AuCu$_3$As$_2$ (P-4m2)
functional: GGA-PBE
density of states within about 0.2 eV of the Fermi energy: 0.345 states/eV per atom

In2AsSb (P3m1)
functional: PET-MAD-S 1.6 (machine-learned potential)
heat of formation: -0.3 eV/atom

CdO (P42/mnm)
functional: GGA-PBE
lowest zone-center optical phonon frequency (negative if imaginary): 32.91 cm⁻¹

YSc$_2$In$_2$N$_5$ (R3m)
functional: GGA-PBE
remark: doubtful: it includes the strain energy of another functional's geometry
heat of formation: -1.2 eV/atom

SnCdS$_2$ (P4mm)
functional: DFT-LDA
remark: doubtful
density of states within about 0.2 eV of the Fermi energy: 0.148 states/eV per atom

LiVNBr (P-6m2)
functional: PBE+D3(BJ)
volume per atom: 12 Å³ per atom

NiMn (R-3m)
functional: MACE-MPA-0 (machine-learned potential)
volume per atom: 11 Å³ per atom
experiment: NiMn (P4/mmm): volume = 11.89 Å³/atom (diffraction)

Cu (Fd-3m)
functional: GGA-PBE
volume per atom: 13 Å³ per atom
experiment: Cu (Fm-3m): volume = 11.50 Å³/atom (diffraction)

W$_6$PtAg (Pm-3)
functional: GGA-PBE
remark: doubtful: it includes the strain energy of another functional's geometry
heat of formation: 0.3 eV/atom

AlB$_3$N$_4$ (Imm2), at 8 GPa
functional: GFN1-xTB (tight binding)
volume per atom: 9 Å³ per atom

LuAg$_2$NiO$_4$ (C2/m)
functional: GGA-PBE
density: 7.805 g/cm³
average nearest-neighbor distance: 2.037 Å
lattice parameter along the a axis: 12.58 Å
unit cell dimension b: 3.265 Å
lattice parameter c: 5.365 Å
angle between the a and c axes of the conventional cell: 97.52 deg

rock-salt VN
functional: PET-OMat-S (machine-learned potential)
bulk elastic modulus: 283 GPa
experiment: VN (Fm-3m): bulk modulus = 268 GPa (single crystal, film, Voigt-Reuss-Hill average of measured single-crystal elastic constants)

NbWSe$_3$Te (P3m1), -2% biaxial strain in the (0001) plane
functional: rev-vdW-DF2
lattice parameter along the a axis: 3.367 Å
lattice parameter c: 13.23 Å
density: 8.195 g/cm³
average nearest-neighbor distance: 2.598 Å
min. Te–1NN distance: 2.724 Å
longest center-to-vertex distance in the Te coordination polyhedron: 2.724 Å

Ga$_2$Al$_2$N$_3$As (P3m1), +3.6% shear strain between [0001] and [1-100]
functional: GGA-PBE
remark: doubtful: the average over energy may be far from the value at the Fermi level itself, and can even change the other way
density of states within about 0.2 eV of the Fermi energy: 0.114 states/eV per atom

Hf$_2$TiNbN$_4$ (R3m), +2% biaxial strain in the (0001) plane
functional: PET-OMAD-S (machine-learned potential)
strain energy E$_s$: 8.690 meV atom⁻¹
average in-plane stress (tensile positive): 6.422 GPa

KLuHf$_2$O$_6$ (Amm2), at 8 GPa
functional: GGA-PBEsol
electron effective mass: 0.49 m₀

WMo$_4$ (Fmmm), +1.8% shear strain between [001] and [010]
functional: GGA-PBEsol
density of states within about 0.2 eV of the Fermi energy: 0.599 states/eV per atom
strain energy E$_s$: 2.432 meV atom⁻¹
shear stress component: 2.797 GPa

Li$_2$SnMoO$_6$ (R-3), -4.5% biaxial strain in the (0001) plane
functional: PET-OMAD-S (machine-learned potential)
strain energy E$_s$: 29.64 meV atom⁻¹
average in-plane stress (tensile positive): -10.84 GPa

CuGaO$_2$ (P3m1), -0.5% biaxial strain in the (0001) plane
functional: PBE+D3(BJ)
volume per atom: 12 Å³ per atom
experiment: unstrained CuGaO2 (R-3m): volume = 11.32 Å³/atom (diffraction)

NaCl-type GaTe
functional: MACE-MPA-0 (machine-learned potential)
remark: doubtful: it includes the strain energy of another functional's geometry
heat of formation: -0.2 eV/atom
experiment: GaTe (C2/m): formation enthalpy = -78 kJ/mol (298 K, calorimetry)

TaTi₂MoCN₃ (P3m1), lattice parameters set to TaMoW₂CN₃ values
functional: HSE03
maximum local spin moment: 0.481 μ_B

GeSb$_2$Te$_4$ (R3m)
functional: HSE06 hybrid DFT
calculated smallest valence-to-conduction band gap at the same k-point: 0.414 eV

Al$_2$BN$_3$ (P3m1)
functional: DFT-LDA
harmonic average of the effective mass of holes over crystal directions: 0.832 m₀

TiWO$_5$ (Pmc2$_1$)
functional: r2SCAN meta-GGA
remark: doubtful
harmonic average of the effective mass of holes over crystal directions: 3.969 m₀